crystal	symmetry	system	theory	remark	result	measured
BaLi2AgZn	I4mm	-	LDA	-	N(E) within ~0.2 eV of EF 0.554 states/eV per atom	-
CaIr2Al3	P4/mmm	-	TM	-	N(E) within ~0.2 eV of EF 0.256 states/eV per atom	-
MoAlOCl4	C2/m	-	r2SCAN+rVV10	-	N(E) within ~0.2 eV of EF 0.291 states/eV per atom; spin polarisation near the Fermi level -57.36 %	-
Sc2InSe	R-3m	-	r2SCAN+SOC	-	N(E) within ~0.2 eV of EF 0.531 states/eV per atom; average band velocity magnitude at EF 4.045 10⁵ m/s	-
NbTa3	Immm	at 8 GPa	AM05	-	N(E) within ~0.2 eV of EF 1.269 states/eV per atom; average band velocity magnitude at EF 4.859 10⁵ m/s	-
SrAu2	Fd-3m	on the lattice of SrPd2	MS-PBEl	-	N(E) within ~0.2 eV of EF 0.573 states/eV per atom	-
VMnGa	I4mm	-	HSE06	-	N(E) within ~0.2 eV of EF 0.557 states/eV per atom; average band velocity magnitude at EF 4.219 10⁵ m/s; shear modulus (VRH average) 115.2 GPa; Hill Young's modulus EH 290.1 GPa; C11 354.0 GPa; C12 144.1 GPa	-
MnAu2	I4/mmm	-	PBEsol	-	N(E) within ~0.2 eV of EF 0.310 states/eV per atom; spin polarisation near the Fermi level -0.77 %; maximum atom-resolved spin moment 3.873 Bohr magnetons	ordered moment = 3.6 μB (powder, for Mn, 0 K, neutron diffraction)
Ca5Mg	P-6m2	-	optB86b-vdW	-	N(E) within ~0.2 eV of EF 1.252 states/eV per atom	-
TaWCu2	Pm	-	HSE03	-	N(E) within ~0.2 eV of EF 0.457 states/eV per atom; average band velocity magnitude at EF 4.429 10⁵ m/s	-
BaMnSb	P4/nmm	-	HSEsol	not the ground state	N(E) within ~0.2 eV of EF 0.373 states/eV per atom; spin polarisation near the Fermi level -85.38 %; maximum atom-resolved spin moment 4.375 Bohr magnetons	-
WNi3	Pm-3n	-	rev-vdW-DF2	-	N(E) within ~0.2 eV of EF 0.264 states/eV per atom	-
WV2TaC4	Pmm2	-	PBEsol	-	N(E) within ~0.2 eV of EF 0.464 states/eV per atom; shear modulus (VRH average) 223.1 GPa; Hill Young's modulus EH 548.9 GPa; Voigt-Reuss-Hill Poisson ratio ν_VRH 0.230; polycrystalline longitudinal elastic wave velocity vl 7.617 km/s; polycrystalline transverse sound velocity 4.509 km/s	-
ZrHfMo	P3m1	-	PBEsol	-	N(E) within ~0.2 eV of EF 0.986 states/eV per atom; shear modulus (VRH average) 38.74 GPa; Hill Young's modulus EH 106.3 GPa; C11 193.1 GPa; C12 145.6 GPa; C13 97.01 GPa	-
Ge3S2Se3Te	P3m1	fixed Hf3S2Se3Te cell	HSE12s+SOC	-	N(E) within ~0.2 eV of EF 0.314 states/eV per atom	-
TaHfMo4	P-3m1	-	GAM	-	N(E) within ~0.2 eV of EF 0.834 states/eV per atom	-
TiPdAu	I4mm	biaxially strained by -1.5% in the (110) plane	HSE06	-	N(E) within ~0.2 eV of EF 0.330 states/eV per atom; average band velocity magnitude at EF 5.334 10⁵ m/s; ΔE vs. the undeformed cell 8.597 meV per atom; mean biaxial stress (tension positive) -6.094 GPa	-
Nb2V3Fe	R-3m	-	LDA	-	N(E) within ~0.2 eV of EF 0.992 states/eV per atom	-
Pt3Al	Pm-3m	(001) in-plane biaxial strain of -3.6%, no out-of-plane cell relaxation	MS2	-	N(E) within ~0.2 eV of EF 0.577 states/eV per atom; average band velocity magnitude at EF 4.051 10⁵ m/s	-
LaYGaAl	F-43m	-	HSE06	-	N(E) within ~0.2 eV of EF 0.324 states/eV per atom; average band velocity magnitude at EF 6.202 10⁵ m/s	-
Pt3Ni3Ge2Si	P-62m	-	HSE06	-	N(E) within ~0.2 eV of EF 0.209 states/eV per atom	-
Nb4N5	I4/m	+0.75% [100] uniaxial strain	v2-sregTM	-	N(E) within ~0.2 eV of EF 0.222 states/eV per atom	-
Co2AlSi2	P-3m1	biaxially strained by -0.75% in the (10-10) plane	HSE12s	-	N(E) within ~0.2 eV of EF 0.218 states/eV per atom; ΔE vs. the undeformed cell 1.934 meV per atom; mean biaxial stress (tension positive) -3.582 GPa	-
Zn4Al	Cmmm	-	PBEsol	-	N(E) within ~0.2 eV of EF 0.268 states/eV per atom; intraband plasma frequency ωp (isotropic average) 7.218 eV; ⟨ρλ⟩ (orientational average) 10.90 10⁻¹⁶ Ω m²	-